Task: estimate the r2SCAN result for ThCr2Si2-type Pd₂Sb₂Sr.
Answer: mean atomic volume 23.8 Å³/atom

Task: estimate the r2SCAN result for a (310)-oriented Hf₂N₂O surface in C2/c.
Answer: γ_surf 1.82 J m-2

Q: What does r2SCAN give for N₁₆NaSr₇Ti₈ in P4mm?
A: The magnetic moment per atom is 0.00 μB per atom.

Q: What does r2SCAN+rVV10 give for LaInSe in P4/nmm?
A: The shear modulus of elasticity is 17 GPa and the Young's modulus E is 45 GPa.

Q: What does PBEsol, at 300 K with vibrations give for O₁₁Ti₆ in C2/m?
A: The V(300 K) from PBEsol including phonons is 11.13 Å³/atom.
Measurements on it find a volume of 11.48 Å³/atom (diffraction).

Task: estimate the r2SCAN result for bismuth iridate in Fd3̄m.
Answer: magnetic moment per atom 0.00 μB per atom

Task: estimate the r2SCAN result for the (110) surface of RbBaScWO6 in F-43m.
Answer: γ_surf 1.11 J m-2

Task: estimate the r2SCAN result for Hf3Hg2N2 in R-3m.
Answer: bulk modulus K 157 GPa

Task: estimate the r2SCAN result for Ti3NbC2N2 in R-3m.
Answer: mean atomic volume 10.1 Å³/atom

Q: What does r2SCAN+rVV10 give for scandium(III) selenide in Fddd?
A: The mean atomic volume is 23.8 Å³/atom.

Task: estimate the r2SCAN result for LuZr2TaPbC3 in P63mc.
Answer: shear modulus of elasticity 103 GPa and Young's modulus E 254 GPa

Q: What does r2SCAN+rVV10 give for AlCKS₆Si₃ in R3m?
A: The mean atomic volume is 18.6 Å³/atom.

Q: What does r2SCAN+rVV10 give for bismuth oxysulfide in Pnnm?
A: The heat of formation is -1.11 eV atom⁻¹.

Task: estimate the RPBE result for the (100) surface of CaTbTl2 in P4/mmm.
Answer: N adsorption energy (RPBE) -1.10 eV

Task: estimate the r2SCAN+rVV10 result for Agᵢ in GeMg₁₄Te₁₆ in Cmm2.
Answer: net spin moment change of the simulation cell after inserting one silver atom 0.75 μB

Task: estimate the r2SCAN+rVV10 result for BiCs₁₀Cu₄LiNb₄Te₂₀ in C2.
Answer: heat of formation -0.80 eV atom⁻¹